Simulation summary

compound; space group; experiment; theory; result
Na5Mn6Sb4As2; Cm; -; r2SCAN; "theoretical density 4.36 g/cm³; signed distance to the hull of all other phases (positive above) 50 meV per atom; cohesive energy (E_coh) 2.89 eV/atom; electronic DOS g(E_F) 0.31 per eV per atom"
manganese bismuth telluride (Bi2MnTe4); R-3m; -; r2SCAN; "theoretical density 7.03 g/cm³; cohesive energy (E_coh) 2.75 eV/atom"
Cu3Te4Cl3; C2221; -; r²SCAN+rVV10; volume per atom 27.3 Å3/atom
Li3AsF6; Fmm2; -; r2SCAN; computed min. direct gap 4.19 eV
PrMn2Sb3O12; P3; -; r2SCAN; "theoretical density 5.94 g/cm³; signed distance to the hull of all other phases (positive above) 26 meV per atom"
double perovskite Ca2MnReO6; P21/c; -; r²SCAN+U; volume per atom 11.9 Å3/atom
CdMnCl4; Fdd2; -; r²SCAN+U+rVV10; formation energy per atom -1.48 eV/atom
Li2HgSnSe4; I-42m; -; r²SCAN+rVV10; formation energy per atom -0.79 eV/atom
Gd6MnBi2; P-62m; -; r2SCAN; formation energy per atom -0.62 eV/atom
TmHf5NiTe2; Amm2; -; r2SCAN; volume per atom 21.0 Å3/atom
Ag3AuS2; R-3m; Ag3AuS2 (P4132): volume = 19.13 Å³/atom (diffraction); r²SCAN+rVV10; volume per atom 24.9 Å3/atom
YRhGe2; Immm; -; PBE; volume per atom 19.1 Å3/atom